First-principles data

orthorhombic Ga2SiO5 (#63) by r²SCAN → average volume per atom 10.1 Å3/atom
trigonal Ti6Al2O (#164), at 3 gigapascals by LDA → average volume per atom 13.9 Å3/atom
hexagonal TaAu5 (#189) by EAM (force field) → average volume per atom 17.5 Å3/atom
hexagonal NbO (#187) by OFR2 → average volume per atom 11.0 Å3/atom; vs measured: NbO (Pm-3m): volume = 12.44 Å³/atom (diffraction)
tetragonal ordered W1.5Mo1.5Pt (#115), ε_biax = -1.2% in the (001) plane by GGA-PBEsol → average volume per atom 15.1 Å3/atom
In5AlP4Sb2 (P3m1) by r2SCAN+SOC → average volume per atom 27.7 Å3/atom
cubic AgBC4N4 (#215), ε_[001] = +1.6%, uniaxial by GGA-PBEsol → average volume per atom 18.4 Å3/atom
tetragonal Y2RuZnC (#123), ε_biax = +2% in the (100) plane by r²SCAN → average volume per atom 19.6 Å3/atom
NaClF (I4/mmm), +0.8% biaxial strain in the (110) plane by HSE → average volume per atom 18.0 Å3/atom
monoclinic TiNb4 (#12) by r2SCAN+SOC → average volume per atom 17.8 Å3/atom
monoclinic ordered RuAs1.5P0.5 (#6), ε_biax = +2.4% in the (001) plane by r²SCAN → average volume per atom 16.9 Å3/atom
tetragonal MnAl (#123) by LDA → average volume per atom 12.3 Å3/atom